Q: What does HSE06 give for triclinic CuMnO$_2$ (P$\bar{1}$, #2)?
A: The highest spin magnetic moment among all atomic sites is 3.290 μB.
In experiments on it, the ordered moment is 3.03 μB (triclinic low-temperature crednerite (C-1 setting), for Mn, 4 K, neutron powder diffraction).

Q: What does HSE06 give for rhombohedral CdHg$_2$ZnTe$_4$ (R3m, #160)?
A: The computed band-gap energy is 0.68 eV.

Task: estimate the r²SCAN result for orthorhombic CaCrO$_4$ (calcium chromate) (Imma, #74).
Answer: energy at which optical absorption first reaches 10 per micrometre 2.928 eV, 589 nm reflectivity 17.23 %, refractive index at 589 nm 2.419, k (589 nm) 0.000, refractive index at 193 nm 2.395 and k (193 nm) 1.030

Task: estimate the r²SCAN result for NiAuSn8 (C222) (-2% biaxial strain in the (001) plane) (remark: doubtful).
Answer: strain energy 9.253 meV per atom